Computed values

As2 In3 Sb1 (P3m1); PBEsol0 (remark: doubtful: the run may have ended in a false, metastable or unconverged electronic or spin state); theoretical band gap 0.4 eV
tetragonal ZrOS (P4/nmm); PBEsol; volume 13 Å³/atom; vs expt.: ZrOS (P213): volume 15.40 Å³/atom (diffraction)
Cd1 S2 Se1 Zn2 (I-4m2); HSEsol; theoretical smallest direct gap 2.284 eV
Ca2 O6 Sc1 Ta1 (R-3); r²SCAN; energy of formation -3.5 eV/atom
Zr6Zn2P (P-62m); LDA (remark: doubtful: it includes the strain energy of another functional's geometry); energy of formation -0.5 eV/atom
xenotime-type scandium arsenate; r²SCAN0; theoretical band gap 7.1 eV
C1 Ge3 (R-3m); r²SCAN; lowest optical phonon at the zone centre (negative if imaginary) 56.43 cm⁻¹
Rh2O3(II)-type indium oxide, biaxial ε_∥ = -3%, (010) plane; PBE0-1/3; lowest optical phonon at the zone centre (negative if imaginary) 103.9 cm⁻¹
rhodium monoarsenide (P63/mmc), constrained to the RhSb lattice; r²SCAN; mean distance to the nearest neighbour 2.690 Å; mean distance from the As site to its 6 nearest neighbours 2.690 Å
Cu2MnTiS2Se2 (Fmm2); PBEsol+SOC (remark: not the ground state); largest spin moment on one atom 4.169 μB; largest orbital moment on one atom, in size 0.010 μB
Ga4PAs2Sb (P-4m2); HISS; theoretical smallest direct gap 1.572 eV; hole mass (harmonic mean over directions) 0.170 m_e
As3 Cd2 N1 Si2 (C2); HSE06 (remark: doubtful: it includes the strain energy of another functional's geometry); energy of mixing from CdSiAs2 and CdSiN2 in the I-42d structure 108.0 meV/atom
Ga1 P1 W2 (P4mm); PET-OMAD-S (machine-learned potential); volume 14 Å³/atom
lutetium oxysulfide (P-3m1); PBEsol (remark: without LO-TO splitting); top optical phonon 479 cm-1
Cd1 S1 Se2 Zn2 (Imm2); HSE06; theoretical band gap 2.2 eV
V1 Zn3 (P63/mmc); AM05 (remark: doubtful); spin polarisation near the Fermi level 28.69 %